Simulation summary

- MgS [P42/mnm]: PET-OMAD-S (machine-learned potential) cell volume per atom 23.5 Å3/atom [lab value: MgS (Fm-3m): volume = 17.61 Å³/atom (diffraction)]
- KNb₃O₉Rb₂ [P3m1]: r2SCAN meta-GGA cell volume per atom 13.5 Å3/atom